Simulation summary

Q: What does GW (G0W0@PBE) give for orthorhombic GeS (space group Pnma) (+1% uniaxial strain along [010])?
A: The calculated E_g^dir is 1.588 eV.
As measured, unstrained GeS (Pnma) has a smallest direct gap of 1.7 eV (single crystal, 20 K, photoreflectance).

Q: What does DFT-LDA give for rutile stannic oxide (+2.4% shear strain between [001] and [100]) (remark: without LO-TO splitting)?
A: The maximum zone-center phonon frequency (no LO-TO splitting) is 749 cm^-1.
In experiments on unstrained SnO2 (rutile (cassiterite), P42/mnm), the highest zone-centre phonon is 773 cm⁻¹ (Raman).

Task: estimate the EAM (force field) result for AgAl (space group R-3m) (+2.4% uniaxial strain along [0001], other dimensions held) (remark: doubtful: it relaxed to a cell whose proportions differ from the given one's by over 8%).
Answer: energy difference ΔE with respect to the unstrained lattice 3.881 meV per atom and longitudinal stress in uniaxial tension (+) or compression (−) 2.862 GPa

Task: estimate the DFT (PBE) result for cubic double perovskite strontium magnesium molybdate (at 7.5 GPa).
Answer: cell length a 7.837 Å, theoretical density 5.403 g/cm^3, nearest-neighbor distance averaged over all atoms 2.091 Å and ⟨d_NN⟩ (Mg site, 6-fold coordination) 2.010 Å

Task: estimate the DFT-LDA result for GeSi7 (space group P-4m2) (-3% biaxial strain in the (001) plane).
Answer: energy difference ΔE with respect to the unstrained lattice 19.69 meV per atom and average in-plane stress (σ_xx + σ_yy)/2 (tensile > 0) -5.393 GPa

Task: estimate the r2SCAN meta-GGA result for VTi2S4Se2 (space group P3m1, #156).
Answer: net spin moment 0.11 Bohr magnetons per atom

Task: estimate the MACE-MPA-0 (machine-learned potential) result for NaGe5 (space group P-42_1m, #113) (+1% uniaxial strain along [110]).
Answer: energy difference ΔE with respect to the unstrained lattice 0.582 meV per atom and longitudinal stress in uniaxial tension (+) or compression (−) 0.854 GPa

Task: estimate the DFT (PBE) result for Al2AsP (space group P-4m2, #115) (-1.5% uniaxial strain along [110], other dimensions held).
Answer: low-frequency dielectric constant 10.9

Q: What does DFT-LDA give for Zn3CdS4 (space group P3m1, #156)?
A: The cell volume per atom is 19.8 Å³ per atom.

Q: What does DFT (PBE) give for GaIn2AlO6 (space group P-6m2, #187)?
A: The E_form is -1.96 eV atom⁻¹.

Q: What does MACE-MPA-0 (machine-learned potential) give for FeTi2CSn (space group P4/mmm, #123) (remark: not the ground state)?
A: The elastic stiffness c44 is 72.82 GPa.

Q: What does rigid-ion Morse (force field) give for titanium orthosilicate (space group P-3m1, #164) (at 2 GPa)?
A: The cell volume per atom is 19.6 Å³ per atom.

Task: estimate the DFT (PBEsol) result for Cd4S3Te (space group P3m1).
Answer: bulk modulus K 54 GPa

Q: What does DFT-LDA give for orthorhombic calcium hafnate (space group Pnma, #62) (+0.5% biaxial strain in the (100) plane)?
A: The electron effective mass is 0.79 m_e.

Task: estimate the revPBE result for NiCo4Fe3 (space group Amm2, #38) (remark: doubtful: it includes the strain energy of another functional's geometry).
Answer: E_form 0.08 eV atom⁻¹

Q: What does PW91 give for TiTaN (space group Cmmm)?
A: The calculated energy gap is 0.00 eV.

Q: What does r²SCAN+rVV10 give for AlV3 (space group Pm-3n, #223) (spins ferromagnetic)?
A: The electronic DOS in a window of about ±0.2 eV centered on the Fermi energy is 1.123 states/eV per atom, the spin polarization around the Fermi energy is -31.17 % and the highest spin magnetic moment among all atomic sites is 0.510 μB.

Task: estimate the SCAN result for CoAg (space group P-6m2, #187).
Answer: electronic DOS in a window of about ±0.2 eV centered on the Fermi energy 0.461 states/eV per atom, mean carrier speed at the Fermi energy 5.929 10⁵ m/s, spin polarization around the Fermi energy -45.69 % and highest spin magnetic moment among all atomic sites 1.941 μB

Q: What does r²SCAN+rVV10 give for TiMgGeO5 (space group Amm2, #38) (+1.2% biaxial strain in the (010) plane) (remark: doubtful)?
A: The orientationally averaged effective hole mass (harmonic average) is 1.143 m_e.

Task: estimate the SevenNet-l3i5 (machine-learned potential) result for AlInPAs (space group R3m, #160) (-0.5% biaxial strain in the (0001) plane) (remark: without LO-TO splitting).
Answer: maximum zone-center phonon frequency (no LO-TO splitting) 364 cm^-1

Task: estimate the CHGNet 0.3.0 (machine-learned potential) result for NbTaLi2O6 (space group R3, #146) (+1.5% biaxial strain in the (11-20) plane, other dimensions held).
Answer: energy difference ΔE with respect to the unstrained lattice 3.535 meV per atom and average in-plane stress (σ_xx + σ_yy)/2 (tensile > 0) 3.253 GPa

Q: What does DFT (PBEsol) give for Ba2F2ClI (space group P4mm, #99) (-0.5% uniaxial strain along [110])?
A: The low-frequency dielectric constant is 9.0.

Q: What does DFT (PBEsol) give for ZrNbMo2N4 (space group P2/m)?
A: The E_form is -0.96 eV atom⁻¹.

Q: What does DFT (PBEsol) give for SnNiCuAu (space group F-43m, #216)?
A: The E_form is 0.05 eV atom⁻¹.